DFT results

C49 ZrSi2(0 0 1) surface, 3.7 Å thick film / AM05 / density of states within about 0.2 eV of the Fermi level 0.542 states/eV per atom
defect chalcopyrite ZnGa2Se4 / r2SCAN / electron effective mass 0.17 electron masses
CuO [P42/mmc], (101) surface, 5.1 Å film / PBEsol / surface energy 0.6 J/m²
orthorhombic S3 Sb2 [#62], two-dimensional structure, 1L / HSE06@PBE / calculated band gap 1.8 eV; vs lab value: bulk S3 Sb2 (Pnma): band gap = 1.63 eV (300 K, direct)
CsCdBr3 [P63/mmc], (10-10) surface, 6.6 Å film / r2SCAN / calculated band gap 3.9 eV; vs lab value: bulk CsCdBr3 (P63/mmc): optical gap = 4.1 eV (experimental value quoted from earlier work)
triclinic Al6 As12 B4 Ga1 In1 [#1] / PBE / formation energy -0.1 eV per atom
Ta2MoCo [Fm-3m], (110) surface, 4.5 Å film / PBE / magnetic moment 0.0 μB per atom
In6PAs5 [P3m1], C substituting for As (site 2 of 5), 1 in 20 / r2SCAN+D3(BJ)-ATM / substitution energy 3.4 eV
tetragonal Ag1 Cl4 Cs2 Li1 [#99] / PBE (remark: doubtful: the cell and its end members may not have kept one structure) / energy of mixing from CsAgCl2 and CsLiCl2 in the P4/nmm structure 3.493 meV/atom
orthorhombic Hf2 In1 N3 [#71] / PET-OMat-S (machine-learned potential) / bulk modulus 176 GPa
ZrTa2C3 [P21/m], (100) surface, 5.5 Å film / PET-OMat-S (machine-learned potential) / surface energy 2.9 J/m²
WVS2Se2 [P3m1], P substituting for S (next to 3 W), 1 in 8 / r2SCAN+D3(BJ) / density of states within about 0.4 eV of the Fermi level 0.266 states/eV per atom / spin polarisation near the Fermi level -16.40 % / net spin moment of the cell 3.993 μB / largest spin moment on one atom 1.071 μB
orthorhombic Mo1 O6 W1 [#38] / optB88-vdW (remark: doubtful: the gap is so narrow that the bands may be crossed or inverted) / calculated smallest direct gap 0.853 eV
rhombohedral Al2 Ga1 In1 O6 [#146] / PBE / bulk modulus 191 GPa
CaZn2Ge2 [P4/nmm] / PET-OMAD-S (machine-learned potential) / bulk modulus 67 GPa
NiAs-type IrSn [P63/mmc], (10-10) surface, 13.8 Å film / r2SCAN / work function 4.5 eV
orthorhombic Mo1 W3 [#65] / EAM (force field) / volume 16 Å³ per atom
trigonal Cd2 Mg1 Se1 Te2(11-20) surface [#156], 9.1 Å thick film / HSE06@PBE / calculated smallest direct gap 2.236 eV
monoclinic Cd4 La1 Na1 P4 [#10] / HSE06@PBE / calculated smallest direct gap 1.512 eV
hexagonal C2 Hf1 Si1(10-10) surface [#186], 11.7 Å thick film / PBE / surface energy 1.3 J/m²
wurtzite GaAs [P63mc] / r2SCAN+rVV10 / calculated widest gap near the Fermi level 0.522 eV / calculated gap between filled and empty levels 0.522 eV; vs lab value: GaAs (zincblende, F-43m): band gap = 1.4 eV
trigonal Ca1 O3 Zr1 [#156] / MACE-MPA-0 (machine-learned potential) / formation energy -3.3 eV per atom; vs lab value: Ca1 O3 Zr1 (Pnma): formation enthalpy = -1766.9 kJ/mol (298 K)
BiSb3Te6 [Cm], sheet, 1 layer / LDA (remark: doubtful: it includes the strain energy of another functional's geometry) / formation energy -0.1 eV per atom
tetragonal Al2 Ga1 In1 N4 [#111], neutral N self-interstitial, 32-atom supercell / PBE / net spin moment of the cell 1 μB / largest spin moment on one atom 0.372 μB